First-principles data

Ti6IrBi in Pm-3, +0.5% biaxial strain in the (001) plane; hybrid DFT (HSE06); frequency of the lowest Γ-point optical mode (negative values denote imaginary frequencies) 95.88 cm-1
Ba2GeN4Si in I-4, #82; DFT-PBEsol; Debye temperature from elastic constants 392.8 K
LaPt4Zn2 in I4/mmm, #139; HSE12+SOC; calculated band gap 0.00 eV
CN2NbTi2 in Imm2, #44; optPBE-vdW; heat of formation -1.41 eV/atom
ClFeO6Rb in P312, #149; DFT (r2SCAN); frequency of the lowest Γ-point optical mode (negative values denote imaginary frequencies) 72.25 cm-1
Sn3Se2I2 in C2/m; AM05 (remark: doubtful: it includes the strain energy of another functional's geometry); heat of formation -0.48 eV/atom
Ga2AlPSb2 in I-4m2; PET-MAD-S 1.6 (machine-learned potential); modulus of rigidity (Hill average) 33.73 GPa; Young's modulus (Voigt–Reuss–Hill average) 84.42 GPa; elastic modulus C11 105.5 GPa; elastic modulus C12 21.49 GPa; elastic modulus C13 41.35 GPa; elastic modulus C33 90.05 GPa
SrGeO3 (strontium germanate) in Pm-3m, #221, pressure: 10 GPa; vdW-DF-cx; calculated minimum direct band gap 0.982 eV; vs observed: SrGeO3 (cubic perovskite, Pm-3m) at ambient pressure: smallest direct gap 3.5 eV
MgHfF6 in R-3; PET-MAD-S 1.6 (machine-learned potential); heat of formation -4.01 eV/atom
W (tungsten) in Pm-3n, #223, +2.4% biaxial (110) strain at constant perpendicular cell length; hybrid DFT (HSE06); average DOS within approximately ±0.2 eV of the Fermi level 0.260 states/eV per atom; E_strain 40.06 meV per atom; direction-averaged in-plane stress σ_ip (positive for tension) 15.87 GPa
InSe in C2/m, -4.5% uniaxial strain along [001]; DFT (LDA); calculated band gap 0.91 eV; vs observed: unstrained InSe (rhombohedral, R3m): band gap 1.32 eV (indirect)
BiBr6KNa2 in R3, #146, under biaxial strain of +1.6% in the (0001) plane; DFT-PBEsol (remark: without LO-TO splitting); highest-frequency Γ mode without LO–TO splitting 160 cm-1
Be2Si2P3Sb in C2; DFT-PBEsol; heat of formation -0.22 eV/atom
CCuMgNi2 in P4/mmm, #123; DFT (r2SCAN) (remark: without LO-TO splitting); highest-frequency Γ mode without LO–TO splitting 602 cm-1
tetragonal hafnium oxide, under biaxial strain of -2.4% in the (001) plane; BEEF-vdW; cell volume per atom 11.0 A^3/atom; vs observed: unstrained HfO2 (P21/c): volume 11.53 Å³/atom (diffraction)
B7N4P3 in I-4m2, #119; DFT (r2SCAN); cell volume per atom 8.1 A^3/atom